Calculated properties

Formula & Space group & measured & Method & V/N [Å³ per atom] \\
\hline
Mn5Ge3N8 & P2221 & - & r2SCAN & 12 \\
Ag$_3$ReO$_5$ & R$\bar{3}$, rhombohedral & - & r2SCAN & 17 \\
FeSc$_2$O$_4$(OH) & P3m1, trigonal & - & r2SCAN & 11 \\
CrSnF$_6$ & I4/mmm, tetragonal & - & r²SCAN+U & 17 \\
SrSiF$_6$ & Fm$\bar{3}$m, cubic & - & r2SCAN & 17 \\
LaAuGa & I4$_1$md, tetragonal & - & r2SCAN & 25 \\
LiBrO3 & R3m & - & r2SCAN & 16 \\
HgZnGeSe$_4$ & I$\bar{4}$, tetragonal & - & r²SCAN+rVV10 & 25 \\
Lu$_6$Co$_6$Ni$_{16}$Al & R$\bar{3}$m, rhombohedral & - & r2SCAN & 14 \\
RbAuBr$_3$ & C2/m, monoclinic & volume = 33.93 Å³/atom (diffraction) & r²SCAN+rVV10 & 33 \\
CsCuZrTe$_3$ & Cmcm, orthorhombic & - & r²SCAN+rVV10 & 32 \\
Li$_2$Cu$_7$S$_6$ & P3m1, trigonal & - & r2SCAN & 15 \\
half-Heusler NaMgP & F-43m & - & HSEsol & 21 \\
rhombohedral BiAlO$_3$ & R3c, rhombohedral & - & r²SCAN+D4 & 11 \\
C15 NpFe2 & Fd-3m & volume = 15.19 Å³/atom (diffraction) & r2SCAN & 16 \\
CsBaCl$_3$ & Pnma, orthorhombic & - & r²SCAN+rVV10 & 35 \\
Rb2SeCl6 & Fm-3m & volume = 27.59 Å³/atom (diffraction) & r2SCAN & 28 \\
ThZrCl$_8$ & C2, monoclinic & - & r²SCAN+rVV10 & 27 \\
Ca2VO4 & I41/acd & - & r²SCAN+U & 12 \\
In3AlN4 & I-42m & - & r2SCAN & 14 \\
LiNiCrF$_6$ & P4$_2$nm, tetragonal & - & r2SCAN & 11 \\
BaZnAsF & P4/nmm & - & r2SCAN & 21 \\
Cs$_2$Cd$_6$Te$_7$ & P$\bar{3}$, trigonal & - & r²SCAN+rVV10 & 35 \\
ZnWTe$_2$Cl$_2$ & P3m1, trigonal & - & r²SCAN+D4 & 24 \\